Simulation summary

Task: estimate the LDA result for BaRhCoSb₂ [I-4m2, #119].
Answer: magnetic moment 0.27 μ_B/atom

Q: What does PET-OMat-S (machine-learned potential) give for BaLa₃Zn₂ [P4mm, #99]?
A: The elastic stiffness coefficient c44 is 16.89 GPa, the ν (Hill average) is 0.247, the longitudinal sound velocity v_l (polycrystalline) is 2.810 km/s, the polycrystalline shear wave velocity is 1.629 km/s and the Debye temperature from elastic constants is 166.8 K.

Task: estimate the r2SCAN result for LaMoN₃ [Pmc2₁, #26] (uniaxial strain ∥ [010]: +0.8%) (remark: without LO-TO splitting).
Answer: highest-frequency Γ mode without LO–TO splitting 929 cm^-1

When PtSi (Pnma) is measured, the volume is 14.95 Å³/atom (diffraction).
Q: What does LDA give for MnP-type platinum silicide?
A: The volume is 14.6 Å³ per atom.

Q: What does r2SCAN give for Ca₂AuCuP₂ [P-6m2, #187] ((10-10) in-plane biaxial strain of +1%)?
A: The near-Fermi-level density of states (DOS, window half-width ≈ 0.2 eV) is 0.182 states/eV per atom, the strain energy is 1.711 meV/atom and the half-trace of the in-plane stress tensor (compression negative) is 1.389 GPa.

Q: What does HSEsol give for GeSi₂ [Imma, #74] ((001) in-plane biaxial strain of -1%)?
A: The calculated bandgap is 0.85 eV.

Q: What does PBEsol give for Ag₃SbTe₃ [R3c, #161]?
A: The Voigt–Reuss–Hill shear modulus is 13.24 GPa, the Young's modulus (Voigt–Reuss–Hill average) is 35.87 GPa, the elastic stiffness coefficient c11 is 62.50 GPa, the elastic stiffness coefficient c12 is 40.19 GPa and the elastic stiffness coefficient c13 is 27.60 GPa.

Task: estimate the HSE06 result for In₂BiO₂ [Fmmm, #69].
Answer: calculated bandgap 0.00 eV

In the lab, unstrained NiTe (P63/mmc) shows a volume of 18.45 Å³/atom (diffraction).
Task: estimate the rVV10 result for nickel(II) telluride [R-3m, #166] (uniaxial strain ∥ [1-100]: -2%).
Answer: volume 22.0 Å³ per atom

Q: What does TPSS give for AlB₅N₆ [P3m1, #156] (at 10 GPa)?
A: The volume is 6.5 Å³ per atom.

Task: estimate the r2SCAN result for ZnLaLuSiO₆ [R3, #146].
Answer: heat of formation -3.07 eV atom⁻¹

Q: What does r2SCAN give for RbHgScF₆ [P312, #149] (uniaxial strain ∥ [11-20]: +2.4%) (remark: without LO-TO splitting)?
A: The highest-frequency Γ mode without LO–TO splitting is 478 cm^-1.

Task: estimate the PET-MAD-S 1.6 (machine-learned potential) result for Cd3ZnS4 [P-4m2].
Answer: heat of formation -0.86 eV atom⁻¹

Q: What does OFR2 give for Mo [Im-3m] (+1.6% biaxial strain in the (111) plane)?
A: The basal-plane ρλ is 6.167 10⁻¹⁶ Ω m², the ρλ product along [001] is 6.191 10⁻¹⁶ Ω m² and the half-trace of the in-plane stress tensor (compression negative) is 6.725 GPa.

Task: estimate the WC result for Y₂BiSbTe₆ [Pm, #6].
Answer: harmonic mean of the directional hole effective masses 0.387 mₑ

Q: What does HSE06 give for MAX-phase Mo₂GaC?
A: The heat of formation is -0.14 eV atom⁻¹.

Q: What does PBEsol give for NaK₂F₃ [I4/mmm, #139]?
A: The elastic stiffness coefficient c33 is 74.13 GPa, the elastic stiffness coefficient c44 is 15.60 GPa, the ν (Hill average) is 0.261, the longitudinal sound velocity v_l (polycrystalline) is 4.864 km/s, the polycrystalline shear wave velocity is 2.767 km/s and the Debye temperature from elastic constants is 357.1 K.

Task: estimate the TM result for Pt₂CuAl₆ [P-3m1, #164].
Answer: heat of formation -0.51 eV atom⁻¹

Task: estimate the r2SCAN result for SiGe₃O₈ [P2, #3].
Answer: volume 8.7 Å³ per atom

Q: What does HISS give for half-Heusler MgAuSn [F-43m, #216] (remark: without LO-TO splitting)?
A: The highest-frequency Γ mode without LO–TO splitting is 211 cm^-1.

Q: What does BEEF-vdW give for CuO₂F₆ [P-1, #2] (at 1 GPa)?
A: The volume is 12.8 Å³ per atom.

Q: What does PET-MAD-S 1.6 (machine-learned potential) give for Hf₆SeS₅ [P-62m, #189]?
A: The heat of formation is -1.51 eV atom⁻¹.

Task: estimate the r2SCAN result for Cu₄SnSb [R-3m, #166] (remark: doubtful: the cells may differ in a second way, such as a distortion that only some of them made, so their differences needn't come from the stated change).
Answer: near-Fermi-level density of states (DOS, window half-width ≈ 0.2 eV) 0.340 states/eV per atom, ħω_p (directional average) 6.686 eV and ρ_0λ averaged over transport directions 10.50 10⁻¹⁶ Ω m²

Q: What does PBEsol give for BaCaOSe [P63mc]?
A: The B_0 is 48 GPa.

Task: estimate the r2SCAN result for In₄N₃As [P3m1, #156] (uniaxial strain ∥ [0001]: -1.2%).
Answer: volume 18.2 Å³ per atom

Q: What does rVV10 give for mercury selenide [Pnma, #62] (-2.25% (100) biaxial strain, out-of-plane dimension fixed)?
A: The strain energy is 6.993 meV/atom and the half-trace of the in-plane stress tensor (compression negative) is -1.812 GPa.

Task: estimate the HSE06 result for BaAu2SiSe2Te2 [C2] (on the lattice of BaAg2SiSe2Te2) (remark: without LO-TO splitting).
Answer: highest-frequency Γ mode without LO–TO splitting 403 cm^-1

Task: estimate the HLE17 result for HfTiNbSn [P4mm, #99].
Answer: calculated bandgap 0.00 eV

Task: estimate the r2SCAN result for GaAlNP [R3m] (at 6 GPa) (remark: without LO-TO splitting).
Answer: highest-frequency Γ mode without LO–TO splitting 716 cm^-1

Q: What does PBEsol+SOC give for Co₅NiAl₂ [I4/mmm, #139] (remark: doubtful: it includes the strain energy of another functional's geometry)?
A: The enthalpy of mixing ΔH_mix from the Pm-3m end members Ni₃Al and Co₃Al is -3.777 meV/atom.

Q: What does PET-OMat-S (machine-learned potential) give for Ti2W4CN5 [P3m1]?
A: The heat of formation is -0.68 eV atom⁻¹.

Task: estimate the HSE06 result for Si₂Se₃ [R-3m, #166] (in the Ge₂Se₃ lattice).
Answer: near-Fermi-level density of states (DOS, window half-width ≈ 0.2 eV) 0.273 states/eV per atom